BaCaMg2Bi4 (Imma) was studied in GGA-PBEsol, where its volume equals 31.2 Å³/atom.
Within GGA-PBEsol, Ta5Ag3 (C2/m) (-0.8% biaxial strain in the (010) plane) is found to have a volume of 17.1 Å³/atom.
ZrCuAl (Imma) was studied in GGA-PBEsol, where its volume equals 15.9 Å³/atom.
TaVSi2As2 (P4mm, tetragonal) ((110) biaxial strain, ε = +2.4%) was studied in LDA, where its volume equals 15.2 Å³/atom.
PtNb2Se6 (C2/m) (-1.6% biaxial strain in the (010) plane) was studied in rev-vdW-DF2, where its volume equals 21.4 Å³/atom.
K5H4Br (R-3m) was studied in PET-MAD-S 1.6 (machine-learned potential), where its volume equals 25.3 Å³/atom.
LaCu3Al2 (P6/mmm, hexagonal) was studied in GGA-PBEsol, where its volume equals 16.5 Å³/atom.
Y6HgIn5 (Cmmm) was studied in MACE-MPA-0 (machine-learned potential), where its volume equals 26.8 Å³/atom.
Fe7Pt (P4/mmm) was studied in WC, where its volume equals 11.9 Å³/atom.
Within PET-OMat-S (machine-learned potential), Rb2CoF4 (I4/mmm) (+2% uniaxial strain along [110]) is found to have a volume of 17.8 Å³/atom.
Within r²SCAN, Ni (R-3m, rhombohedral) is found to have a volume of 10.6 Å³/atom. Experimentally, Ni (Fm-3m) has a volume of 10.94 Å³/atom (293 K, diffraction).
Ba2PbMnO6 (P-3m1, trigonal) (spin-parallel state) was studied in GGA-PBEsol, where its volume equals 15.8 Å³/atom.
Within PET-OMat-S (machine-learned potential), K3In2Br5 (I4/mmm, tetragonal) ((100) biaxial strain, ε = -2.4%) is found to have a volume of 36.6 Å³/atom.
Within mBEEF, ordered In0.5Ga0.5As0.25Sb0.75 (P4mm, tetragonal) is found to have a volume of 24.6 Å³/atom.
Ce3Co2Zn2 (C2/m) (at 6 GPa) was studied in SOGGA, where its volume equals 17.3 Å³/atom.
Ga2Sb4N3P3 (P3m1, trigonal) was studied in vdW-DF, where its volume equals 23.4 Å³/atom.